Task: estimate the WC result for PbAg2O2 (C2/c) (uniaxial strain ε = -3% along [100]).
Answer: E_strain 1.653 meV atom⁻¹ and uniaxial stress σ (positive in tension) -0.985 GPa

Task: estimate the GGA-PBEsol result for D022 Al3Ta.
Answer: V/N 15.6 Å³/atom
Experiment gives it a volume of 15.75 Å³/atom (293 K, diffraction).

Task: estimate the PET-MAD-S 1.6 (machine-learned potential) result for Sn2HfN4 (Pm).
Answer: formation enthalpy -0.44 eV per atom

Q: What does PET-OMat-S (machine-learned potential) give for ordered Sn0.2Ge0.8Te (Cm) (biaxially strained by -1.2% in the (001) plane)?
A: The V/N is 29.3 Å³/atom.

Q: What does r²SCAN give for antifluorite Mg2Ge (Fm-3m) (same cell size and shape as Mg2Si)?
A: The calculated Eg^dir is 1.766 eV.
Measurements on unstrained Mg2Ge (antifluorite, Fm-3m) find a smallest direct gap of 1.64 eV (E0 transition at k = 0, tentative assignment, electroreflectance).

Task: estimate the GGA-PBE result for CSiO4 (P-3m1) (remark: doubtful).
Answer: average electron effective mass 0.42 m₀

Q: What does GGA-PBEsol give for ordered Ge0.4Si0.6 (C2/m) (biaxially strained by +1% in the (001) plane)?
A: The V/N is 21.5 Å³/atom.

Task: estimate the GGA-PBEsol result for CoCu2Ag (P-6m2).
Answer: DOS within ~0.2 eV of EF 0.699 states/eV per atom, ⟨vF⟩ 4.305 10⁵ m/s, electron spin polarization in an energy window around EF -51.88 %, largest on-site spin moment 1.657 μB, intraband plasma frequency ωp (isotropic average) 6.544 eV and bare in-plane plasma frequency ωp,ab 6.617 eV

Task: estimate the GGA-PBEsol result for Pd2SnPr2 (P4/mbm) (same cell size and shape as Pr2SnGe2).
Answer: magnetic moment per atom 0.94 μ_B/atom

Task: estimate the GGA-PBEsol result for SnZr2HfO8 (P-4m2) (remark: doubtful).
Answer: directional harmonic mean hole mass ⟨1/mh*⟩⁻¹ 1.410 m₀

Q: What does GGA-PBEsol give for ordered Si0.5Sn0.5 (P63mc)?
A: The incompressibility is 62 GPa.

Task: estimate the PBE+D3(BJ) result for Si2N2O (Cmc21) (biaxially strained by +1% in the (001) plane).
Answer: V/N 12.0 Å³/atom
Measurements on unstrained Si2N2O (Cmc21) find a volume of 11.81 Å³/atom (diffraction).

Task: estimate the GGA-PBEsol result for CO2 (C2221).
Answer: lowest zone-centre optic mode frequency (negative when imaginary) -112.5 cm-1, relative permittivity εr (electronic contribution, averaged over directions) 3.241 and long-wavelength index of refraction (isotropic average) 1.800
Experiment gives CO2 (solid, Pa-3) a refractive index of 1.41 (at 589 nm).

Task: estimate the GGA-PBE result for ZrGe2O6 (C222).
Answer: V/N 19.9 Å³/atom

Task: estimate the GGA-PBE result for HgCd2F6 (C2/c) (remark: doubtful: it includes the strain energy of another functional's geometry).
Answer: total energy with respect to the Immm-ordered phase -0.082 meV atom⁻¹

Task: estimate the GGA-PBE result for SbPbBiO6 (P312).
Answer: V/N 15.9 Å³/atom